Computed values

- sinoite (disilicon dinitride oxide), pressurized to 20 GPa: PBEsol volume 9.9 Å3/atom; vs experiment: Si2N2O (Cmc21) at ambient pressure: volume 11.81 Å³/atom (diffraction)
- Sr2SnNbO6 (P4/mmm): SevenNet-0 (machine-learned potential) volume 14.0 Å3/atom
- Rb2Sn2O5 (P4/mmm), -1.2% uniaxial deformation along [100]: PBE volume 16.8 Å3/atom
- HfTi2NbSi8 (Amm2), biaxially strained by +4.5% in the (001) plane: SevenNet-l3i5 (machine-learned potential) volume 15.7 Å3/atom
- Ta (Fm-3m): revTPSS volume 18.3 Å3/atom; vs experiment: Ta (P-421m): volume 18.44 Å³/atom (295 K, diffraction)
- CdMnSeTe (Cm): SevenNet-l3i5 (machine-learned potential) volume 30.7 Å3/atom
- wurtzite zinc(II) oxide (P63mc): PET-MAD-S 1.6 (machine-learned potential) volume 11.8 Å3/atom; vs experiment: volume 11.90 Å³/atom (293 K, diffraction)
- SrCaTiSnO6 (Pmmm), at 2.5 GPa: PBE volume 12.6 Å3/atom